First-principles data

Within SevenNet-0+D3(BJ) (machine-learned potential), Ta2KLiO6 (R3) is found to have a mean atomic volume of 12.3 Å^3/atom.
zinc-blende gallium nitride ([111] axis strained uniaxially by -1.5%) was studied in GFN1-xTB (tight binding), where its E_strained − E_unstrained equals 1.550 meV atom⁻¹ and its uniaxial stress (tension positive) equals -2.576 GPa.
Within MACE-MPA-0 (machine-learned potential), AlBN2 (Pmma) (remark: doubtful: it includes the strain energy of another functional's geometry) is found to have an enthalpy of formation of -0.87 eV atom⁻¹.
Within PBEsol, Al6Co2RhRu3 (Cmmm) (+1.6% equibiaxial strain in (001)) is found to have a mean atomic volume of 12.9 Å^3/atom.
Within PBEsol, a 2D sheet of Pt3SSe2Te3 (remark: doubtful: it includes the strain energy of another functional's geometry) is found to have an enthalpy of formation of -0.33 eV atom⁻¹.
Within r²SCAN+rVV10, Ta2Al2Pb3BaO12 (I4mm) (remark: doubtful) is found to have a directional harmonic mean hole mass ⟨1/mh*⟩⁻¹ of 0.915 m0.
Within PBE, CuAu-ordered GaInSb2 is found to have a mean atomic volume of 33.2 Å^3/atom.
SnGeS2Se2 (Pm) ([001] axis strained uniaxially by +0.8%) was studied in PBE+D3(BJ), where its largest Se–ligand distance in the first coordination shell equals 2.686 angstrom and its mean lateral strain ε_lat equals -0.237 %.
Within r²SCAN, LuAuCs2I6 (P4/mmm) is found to have a calculated band-gap energy of 0.00 eV.
ScLaCdO4 (I4mm) was studied in r²SCAN, where its directional harmonic mean hole mass ⟨1/mh*⟩⁻¹ equals 0.992 m0.
Within rev-vdW-DF2, GeBi2Sb2Te7 (P3m1) (+1% equibiaxial strain in (0001)) (remark: doubtful: the gap is so narrow that the bands may be inverted) is found to have a directional harmonic mean hole mass ⟨1/mh*⟩⁻¹ of 0.059 m0.
Al4P3As (Amm2) ([010] axis strained uniaxially by +1.2%) was studied in GW (G₀W₀@PBE), where its calculated direct gap Eg,dir equals 2.099 eV.
Within PBEsol, EuGeP2 (P3m1) is found to have a Fermi-surface average of vF of 1.450 10⁵ m/s and a maximum local spin moment of 6.458 μB.
NiCoFe2 (I-4m2) was studied in PET-OMat-S (machine-learned potential), where its mean atomic volume equals 11.3 Å^3/atom.
Pd2Pt2Ru3Mn (Pmmm) (constrained to the MnFe3Pt2Pd2 lattice) was studied in AM05, where its net spin moment equals 0.15 μB per atom.
SnSb7 (R-3) was studied in RPBE, where its electronic DOS in a window of about ±0.2 eV centered on the Fermi energy equals 0.490 states/eV per atom.
Within PBE, Ge5SiN8 (F-43m) is found to have a me* of 0.39 m0.
Within PBE+D3(BJ), WNbN2Br2 (Cm) is found to have an enthalpy of formation of -0.40 eV atom⁻¹.
Within PET-OMAD-S (machine-learned potential), zinc silicon nitride (ZnSiN2) (R3m) (-1.6% equibiaxial strain in (0001)) is found to have a frequency of the lowest Γ-point optical mode (negative values denote imaginary frequencies) of 141.7 cm⁻¹.
Within rigid-ion Morse (force field), Ge3SiO8 (Cmmm) (+1% equibiaxial strain in (001)) is found to have a mean atomic volume of 9.3 Å^3/atom.
Within PBEsol, Hg2MgSTe2 (Imm2) (+1% uniaxial strain along [100]) is found to have a frequency of the lowest Γ-point optical mode (negative values denote imaginary frequencies) of 14.69 cm⁻¹.
Within GFN1-xTB (tight binding), alpha-silicon nitride (P31c) (-1.5% equibiaxial strain in (11-20)) is found to have a mean atomic volume of 11.2 Å^3/atom. As measured, unstrained Si3N4 (P31c) has a volume of 10.49 Å³/atom (diffraction).
Ru2TiSr3O9 (Cmmm) was studied in PBE, where its enthalpy of formation equals -2.26 eV atom⁻¹.
Within MACE-MPA-0 (machine-learned potential), PdNi3Ge2Si2 (Pm) (-1.5% biaxial strain in the (010) plane) is found to have an E_strained − E_unstrained of 2.171 meV atom⁻¹ and an average in-plane stress (tensile positive) of -1.685 GPa.